Simulation summary

| Crystal | Symmetry | System | expt. | Functional | Remark | Result |
|---|---|---|---|---|---|---|
| covellite CuS | P63/mmc, No. 194 | substitutional Se impurity at the S site (5-fold site), 1 in 18 | - | PBEsol | - | a-axis lattice constant 3.760 Å; unit-cell parameter c 16.23 Å; average nearest-neighbor distance at the 5-coordinate dopant site 2.328 Å; volume change per atom 1.120 % |
| PdTeSe | P3m1 | P substituting for Se, 11.1% P | - | RPBE | - | density of states within about 0.4 eV of the Fermi energy 0.431 states/eV per atom |
| Zr2Sc4VTe2 | Amm2, No. 38 | - | - | PBE | doubtful: it includes the strain energy of another functional's geometry | heat of formation -0.5 eV/atom |
| hexagonal CdS | - | substitutional In impurity at the Cd site, 1 in 18 | undoped CdS (P63mc): band gap 2.42 eV (bulk) | PBE+D3(BJ) | - | computed largest energy gap near the Fermi level 1.110 eV; computed E_LUMO − E_HOMO 0.000 eV |
| B20 OsSi | - | - | formation enthalpy -65.2 kJ/mol (298 K) | LAK | doubtful: it includes the strain energy of another functional's geometry | heat of formation -0.4 eV/atom |
| WS2 | P63/mmc, No. 194 | 2D sheet, 2 layers | WS2 (R3m): ionisation energy 5.74 eV (film, 1 layer) | MS2 | - | ionisation energy 5.4 eV |
| NbWS2Se2 | P-6m2, No. 187 | - | - | rev-vdW-DF2 | - | a-axis lattice constant 3.297 Å; unit-cell parameter c 12.66 Å |
| alpha-Sn | Fd-3m | (001) surface, 16.4 Å film, hydrogen-capped | bulk Sn (α, Fd-3m): band gap 0.0 eV (300 K) | PBEsol | doubtful: the gap is so narrow that the bands may be crossed or inverted | computed band-gap energy 0.1 eV |
| Al3InGa2As6 | P1 | - | - | PBEsol | - | average electron effective mass 0.06 mₑ |
| MgCuSn | F-43m | (110) surface, 4.4 Å film | - | PBE | - | surface energy per unit area 0.8 J m-2 |
| 2H epsilon-GaSe | - | 2D sheet, 1 layer | GaSe (P-6m2): ionisation energy 5.4 eV (ultraviolet photoemission in ultrahigh vacuum) | r2SCAN | - | ionisation energy 6.1 eV |
| ordered In0.6Ga0.4As | Imm2, No. 44 | (100) surface, 8.4 Å film | - | WC | - | EA 3.8 eV |
| MnFe2Ni3 | P2/m, No. 10 | (001) surface, 6.1 Å film | - | WC | - | density of states within about 0.2 eV of the Fermi energy 1.190 states/eV per atom; spin polarization P close to the Fermi level -31.97 %; maximum local spin moment 2.807 Bohr magnetons |
| Y6Tl2SiC | Fm-3m, No. 225 | - | - | vdW-DF-cx | - | average volume per atom 26 Å^3/atom |
| PdAu | Pm-3m, No. 221 | (110) surface, 6.8 Å film | - | PBE | - | computed band-gap energy 0.0 eV |
| Au2S | Pn-3m, No. 224 | - | a = 5.021 Å (diffraction) | PBEsol | - | a-axis lattice constant 5.242 Å |